Simulation summary

Er9Zr2Co2Ni6Bi11 in No. 5 by r2SCAN+rVV10 -> theoretical density 10.78 g/cc, decomposition energy ΔEd (compound minus competing phases) 44 meV/atom, DOS at the Fermi level 0.07 per eV per atom
Pd2Th5O12 in No. 65 by r2SCAN meta-GGA -> shear modulus μ 80 GPa, modulus of elasticity in tension 211 GPa
Ba3NiAs2Cl4 in No. 11 by r2SCAN+rVV10 -> heat of formation -1.99 eV/atom
Na in No. 136, (301) surface plane by r2SCAN meta-GGA -> electron work function 2.65 eV; vs expt.: Na (Im-3m): work function = 2.75 eV
SnNbS2 in No. 166, (01-18) surface plane by r2SCAN+rVV10 -> surface energy γ 0.60 J/m2
Li5Ga2SbSe8 in P-42m by r2SCAN+rVV10 -> magnetic moment 0.00 μ_B/atom
In2GaAs3 in No. 156 by r2SCAN+rVV10 -> volume 26.3 Å3/atom
NiAs-type PtSb in No. 194, (10-10) surface plane, sites: 2 by RPA, on RPBE's structures -> hydrogen adsorption energy in the random phase approximation -0.06 eV, ΔE_ads of CO at the RPA level -0.34 eV, RPA adsorption energy of H relative to that of CO 0.28 eV
RbAcTe2 in R-3m by HSE06 hybrid DFT -> calculated smallest direct gap 3.02 eV, theoretical density 5.37 g/cc
Li2MgMo6Se8 in P1 by r2SCAN meta-GGA -> shear modulus μ 29 GPa, modulus of elasticity in tension 74 GPa
YRu6As4 in No. 187 by r2SCAN meta-GGA -> elongation of the Wulff polyhedron 1, flatness of the Wulff construction 1.05, mean surface energy of the equilibrium morphology 1.83 J/m2, nanoparticle formation energy (size 5 nm) -0.279 eV/atom, Wadell sphericity of the Wulff polyhedron 0.97
Hf8Cd2Al2N5 in P-3m1 by r2SCAN meta-GGA -> volume 15.6 Å3/atom
RbBe2(BO3)F2 in No. 155 by a fit to the RPA's screening (on r2SCAN's bands) -> inverse range of the dielectric screening 1.43 Å⁻¹
Ca2HfGeO6 in No. 14 by HSE06 hybrid DFT -> heat of formation -2.90 eV/atom
HfAl4C4 in No. 164, temperature: 300 by Boltzmann equation in PET-MAD, on a structure that the potential relaxed and DFT didn't (remark: without scattering by electrons) -> mean phonon thermal conductivity κph at room temperature from the Peierls-Boltzmann equation with a learned interatomic potential 24.20 W/mK, largest principal value of the lattice thermal conductivity tensor at room temperature (machine learning interatomic potential, phonon BTE) 32.55 W/mK, lowest principal lattice thermal conductivity (LTC) at room temperature from a phonon BTE calculation with a machine learning potential (MLP) 7.49 W/mK, lattice thermal conductivity anisotropy ratio κ_max/κ_min at room temperature (BTE, machine-learned potential) 4.34, isotopically pure mean κL at room temperature (MLIP, BTE) 24.38 W/mK, κ_lat (a axis, 300 K, MLIP-BTE) 32.55 W/mK
Pd2AlO6 in Cmmm by r2SCAN meta-GGA -> theoretical density 6.14 g/cc, decomposition energy ΔEd (compound minus competing phases) 107 meV/atom, energy of cohesion 4.32 eV/atom, DOS at the Fermi level 0.40 per eV per atom